Computed values

Calculations on LaCrH6 (space group No. 166) with PBEsol yield a unit-cell edge length a of 4.607 Å, a length of lattice vector c of 11.70 Å, a density ρ of 4.564 g/cm3 and an average nearest-neighbor distance of 1.790 Å.

With r2SCAN+D3(BJ), we obtain for C8H6S2 (space group No. 14) (applied [001]–[010] shear of +1.2%) a strain energy of 0.035 meV atom⁻¹ and a shearing stress of 0.077 GPa.

Calculations on C4H10N4O2 (space group No. 2) (at p = 4 GPa) with HSE06+D3 yield an atomic volume of 7.1 Å³/atom. As measured, C4H10N4O2 (P-1) at ambient pressure has a volume of 8.77 Å³/atom (295 K, diffraction).

With r2SCAN, we obtain for Ga3AlN4 (space group No. 156) (+0.8% axial strain in the [0001] direction) a mean lateral strain ε_lat of -0.148 %.

With PBEsol, we obtain for Co4Ta2Si3Ge (space group No. 38) an average DOS within approximately ±0.2 eV of the Fermi level of 0.503 states/eV per atom.

Calculations on InAl3STe5 (space group Cm) with LDA yield a directional harmonic mean hole mass ⟨1/m_h*⟩⁻¹ of 0.419 m0.

With EAM (force field), we obtain for Co3Cu2Pd2Ni (space group No. 115) a bulk modulus of 147 GPa.

With LDA, we obtain for PbTiSe3 (space group Pm-3m) a R at 589 nm of 51.37 %, a refractive index at a wavelength of 589 nm of 2.583, a 589 nm extinction coefficient of 2.899, a refractive index at a wavelength of 193 nm of 1.130 and a 193 nm extinction coefficient of 1.169.

Calculations on Bi3Sb2Te2 (space group C2/m) with PBEsol yield a formation enthalpy of -0.02 eV per atom.

Calculations on BaHfSb2O8 (space group P-3m1) with MACE-MPA-0+D3(BJ) (machine-learned potential) yield a bulk modulus of 65 GPa.

With HSE06, we obtain for PbLaPSe (space group No. 160) a formation enthalpy of -1.26 eV per atom.

With HSE03, we obtain for Na3VTe4 (space group No. 217) a theoretical direct gap E_g,dir of 0.724 eV.

With MACE-MPA-0 (machine-learned potential), we obtain for Ti3MoPd2 (space group P-3m1) a wavenumber of the lowest-lying optical phonon at the Brillouin zone centre (negative if imaginary) of 53.94 1/cm.

Calculations on YCuO3 (space group No. 167) (+1.6% biaxial strain parallel to (0001)) with SevenNet-l3i5 (machine-learned potential) yield a strain energy of 5.257 meV atom⁻¹ and an average in-plane stress (tensile positive) of 4.779 GPa.

Calculations on CSe2 (space group No. 205) (at p = 2 GPa) with PBEsol yield a theoretical bandgap of 2.14 eV.

Calculations on LiScPb2O6 (space group No. 146) with RPA@r2SCAN (remark: doubtful: it includes the strain energy of another functional's geometry) yield a formation enthalpy of -1.85 eV per atom.

With PBEsol, we obtain for TiRuNi2Ge2 (space group P4mm) a theoretical bandgap of 0.00 eV.

Calculations on AlB2-type MoB2 (+0.5% axial strain in the [1-100] direction) with PET-OMAD-S (machine-learned potential) yield a strain energy of 0.278 meV atom⁻¹ and a uniaxial stress σ (positive in tension) of 2.177 GPa.

Calculations on Mg4Sn3 (space group Immm) (at 1.5 GPa) with r2SCAN yield an atomic volume of 22.6 Å³/atom.

With PET-OMat-S (machine-learned potential), we obtain for Nb4Mo3Ni2 (space group No. 164) a wavenumber of the lowest-lying optical phonon at the Brillouin zone centre (negative if imaginary) of 89.33 1/cm.

With HSE06, we obtain for Sr2AgHgBi2 (space group No. 156) (-1.5% biaxial strain parallel to (0001)) a theoretical bandgap of 0.00 eV.

Calculations on InAl5As3P3 (space group No. 156) (at p = 6 GPa) with PBEsol+D3(BJ) yield a theoretical bandgap of 0.20 eV.

With MACE-MPA-0 (machine-learned potential), we obtain for Ti4CoAg (space group P4/mmm) a formation enthalpy of -0.18 eV per atom.

With HSE06, we obtain for LaYCu2Si2 (space group P-3m1) an average DOS within approximately ±0.2 eV of the Fermi level of 0.226 states/eV per atom.